{"compound": "orthorhombic VIrB", "space_group": "#62", "method": "r2SCAN", "calculated energy band gap [eV]": 0.00}
{"compound": "trigonal KLaS₂", "space_group": "#164", "experiment": "KLaS2 (R-3m): band gap 3.82 eV (doped, band edge in photoluminescence excitation)", "method": "HSE06", "calculated energy band gap [eV]": 3.55}
{"compound": "rhombohedral Cd₂P₂Se₆", "space_group": "#148", "experiment": "band gap 2.28 eV (rhombohedral)", "method": "HSE06", "calculated energy band gap [eV]": 2.14}
{"compound": "LiMn4O5", "space_group": "P2", "method": "r²SCAN+U", "calculated energy band gap [eV]": 0.45}
{"compound": "tetragonal AuI", "space_group": "#138", "method": "HSE06", "calculated energy band gap [eV]": 2.20}
{"compound": "CsCl-type GdRh", "method": "r2SCAN", "calculated energy band gap [eV]": 0.00}
{"compound": "NiCoO2", "space_group": "P4/mmm", "method": "HSE06", "calculated energy band gap [eV]": 3.74}
{"compound": "orthorhombic K₄MgZnSn₂", "space_group": "#51", "method": "HSE06", "calculated energy band gap [eV]": 0.00}
{"compound": "tetragonal MnTiN₂", "space_group": "#141", "method": "r2SCAN", "calculated energy band gap [eV]": 0.00}
{"compound": "tetragonal CaMn₆SiO₁₂", "space_group": "#142", "method": "r²SCAN+U", "calculated energy band gap [eV]": 0.79}
{"compound": "rhombohedral TlSbTe₂", "space_group": "#166", "method": "HSE06", "calculated energy band gap [eV]": 0.32}
{"compound": "Cu3ScS3", "space_group": "P-31m", "experiment": "Cu3ScS3 (trigonal, P-3): band gap 1.86 eV (thermal gap from conductivity)", "method": "DD-r²SCANH with spin-orbit coupling", "calculated energy band gap [eV]": 1.81}
{"compound": "perovskite RbMnF3", "space_group": "Pm-3m", "method": "HSE06", "calculated energy band gap [eV]": 5.48}
{"compound": "tetragonal NaAlH₄", "space_group": "#88", "method": "HSE06", "calculated energy band gap [eV]": 5.81}
{"compound": "orthorhombic RbNbWO₆", "space_group": "#46", "method": "GW (G₀W₀@r²SCAN)", "calculated energy band gap [eV]": 4.47}
{"compound": "rhombohedral ordered LaSb₀.₅As₀.₅", "space_group": "#166", "method": "r²SCAN+rVV10", "calculated energy band gap [eV]": 0.00}
{"compound": "monoclinic SrHgSiTe₄", "space_group": "#5", "method": "HSE06", "calculated energy band gap [eV]": 0.87}
{"compound": "tetragonal Cs₂CdHf₂O₆", "space_group": "#139", "method": "HSE06", "calculated energy band gap [eV]": 3.73}
{"compound": "NbBr5", "space_group": "C2/m", "experiment": "NbBr5 (phase not stated): band gap 2.0 eV", "method": "r²SCAN+D4", "calculated energy band gap [eV]": 1.80}
{"compound": "cubic KNa₂Sb", "space_group": "#225", "experiment": "band gap 1.0 eV (cubic, p-type photocathode)", "method": "HSEsol", "calculated energy band gap [eV]": 1.45}
{"compound": "orthorhombic Cr₂F₇", "space_group": "#74", "method": "r2SCAN", "calculated energy band gap [eV]": 0.78}
{"compound": "AlOI", "space_group": "Pmmn", "method": "HSE06", "calculated energy band gap [eV]": 3.09}
{"compound": "hexagonal Au₂Ga₂Sb", "space_group": "#194", "method": "r2SCAN", "calculated energy band gap [eV]": 0.00}
{"compound": "hexagonal LiBaF₃", "space_group": "#194", "experiment": "LiBaF3 (Pm-3m): band gap 9.8 eV", "method": "DD-r²SCANH with spin-orbit coupling", "calculated energy band gap [eV]": 12.28}
{"compound": "rhombohedral Ti₂ReNi₉", "space_group": "#166", "method": "r2SCAN", "calculated energy band gap [eV]": 0.00}
{"compound": "alpha-TiNBr", "method": "r²SCAN+D4", "calculated energy band gap [eV]": 0.90}
{"compound": "K4ZnAs2", "space_group": "R-3m", "method": "PBE", "calculated energy band gap [eV]": 0.72}
{"compound": "monoclinic SrMg₂Hf₃N₆", "space_group": "#12", "method": "r2SCAN", "calculated energy band gap [eV]": 1.29}
{"compound": "cubic Na₄Al₃Ti₃O₁₂Cl", "space_group": "#218", "method": "an optimally tuned hybrid", "calculated energy band gap [eV]": 8.04}
{"compound": "spinel CoCr2O4", "space_group": "Fd-3m", "experiment": "band gap 2.5 eV (single crystal, 10 K, optical conductivity onset from reflectivity)", "method": "r²SCAN+U", "calculated energy band gap [eV]": 2.66}
{"compound": "Li5OCl3", "space_group": "P4/mmm", "method": "HSE06", "calculated energy band gap [eV]": 6.50}
{"compound": "orthorhombic TlCuFe₂S₄", "space_group": "#42", "method": "r²SCAN+rVV10", "calculated energy band gap [eV]": 0.90}